Calculated properties

Compound	Space group	Case	Functional	Remark	Result	measured
HfZrP₂Cl₂	-	two-dimensional structure	LDA	doubtful	valence band maximum below the vacuum level 6.9 eV	-
Hf2SnSe6	P-3m1	-	HSE06	-	calculated minimum direct band gap 1.671 eV	-
Sc₂GeSiO₇	Cm	-	mBJ	doubtful	hole effective mass mh* harmonically averaged over directions 3.284 m_0	-
VMoN₂	P4/mmm	at 2.5 GPa	PBEsol	-	cell volume per atom 9 Å³ per atom	-
GaInLu₂O₆	P3̄m1	on the lattice of Sc2InGaO6	mBJ	-	calculated minimum direct band gap 3.263 eV	-
NbHfGe₂O₈	P4̄m2	at 4.5 GPa	optB88-vdW	-	density of states N(E) averaged over approximately EF ± 0.4 eV 0.175 states/eV per atom	-
GeSi3	Pmm2	at 1 GPa	LDA	-	calculated minimum direct band gap 0.488 eV	-
ThFe4Al8	I4/mmm	-	PBEsol	-	lowest zone-center optical phonon frequency (negative if imaginary) 107.0 cm^-1	-
CuTa	P6̄m2	-	BLYP	-	E_form 0.2 eV atom⁻¹	-
alpha-Ta₂C	P3̄m1	+1.2% biaxial strain in the (0001) plane	PET-MAD-S 1.6 (machine-learned potential)	without LO-TO splitting	highest optical phonon frequency at Γ 615 cm^-1	-
Cd2MnO4	Fmmm	-	PBE	-	maximum local spin moment 2.608 Bohr magnetons	-
GeSi₃O₈	Immm	-1.5% uniaxial strain along [010]	HSE06	-	calculated minimum direct band gap 6.049 eV	-
Ni2CuAl3	P4mm	+2.4% uniaxial strain along [001], other dimensions held	PBEsol	-	density of states N(E) averaged over approximately EF ± 0.2 eV 0.350 states/eV per atom; energy relative to the unstrained structure 4.441 meV per atom; longitudinal stress in uniaxial tension (+) or compression (−) 4.890 GPa	-
GaSc2N3	I4/mmm	-	r2SCAN	-	elastic modulus C33 369.0 GPa; elastic modulus C44 164.6 GPa; isotropic Poisson ratio (VRH) 0.218; polycrystalline longitudinal sound velocity 8.910 km/s; polycrystalline transverse sound velocity 5.349 km/s; Debye temperature ΘD from the average sound velocity 794.5 K	-
beta-AlCo	-	-	PW91	-	elastic modulus C44 138.2 GPa; directionally averaged bare plasma frequency 3.992 eV; ρ × λ (directional average) 17.05 10⁻¹⁶ Ω m²; isotropic Poisson ratio (VRH) 0.251; polycrystalline longitudinal sound velocity 7.261 km/s; polycrystalline transverse sound velocity 4.187 km/s	-
diamond (C)	-	-	GW (G0W0 from PBE)	-	calculated minimum direct band gap 7.376 eV	smallest direct gap 7.2 eV (diamond, 298 K)
CoPt₂CrO₄	C2/m	+0.75% biaxial strain in the (001) plane	PBEsol	-	calculated E_gap 0.0 eV	-
dhcp Al	-	+1% biaxial strain in the (0001) plane	EAM (force field)	-	lowest zone-center optical phonon frequency (negative if imaginary) 57.51 cm^-1	-
NiPd₂IrGe₂	P4̄m2	-2.4% uniaxial strain along [100]	PBEsol	-	density of states N(E) averaged over approximately EF ± 0.2 eV 0.371 states/eV per atom; energy relative to the unstrained structure 2.366 meV per atom; longitudinal stress in uniaxial tension (+) or compression (−) -2.071 GPa	-
α-Si₃N₄	-	+0.8% biaxial strain in the (10-10) plane	GFN1-xTB (tight binding)	-	calculated minimum direct band gap 4.774 eV	unstrained Si3N4 (P31c): optical gap 5.6 eV (powder, diffuse reflectance edge)
Pb₃TeO₆	Cmcm	on the lattice of Pb3SeO6	rev-vdW-DF2	-	hole effective mass mh* harmonically averaged over directions 1.147 m_0	-
Ge3SiO8	C2/m	-1.6% uniaxial strain along [001]	r2SCAN	-	unit-cell parameter a 8.761 Å; b-axis lattice constant 5.671 Å; unit-cell edge length c 4.293 Å; ρ_calc 5.823 g/cm3; average nearest-neighbour interatomic distance 1.821 Å; smallest first-neighbour distance of germanium 1.853 Å	-
chalcopyrite AlCuS₂	-	-	rSCAN	doubtful: it includes the strain energy of another functional's geometry	E_form -1.0 eV atom⁻¹	-
B₃AlP₄	P4̄m2	-	PET-OMAD-S+D3(BJ) (machine-learned potential)	-	cell volume per atom 13 Å³ per atom	-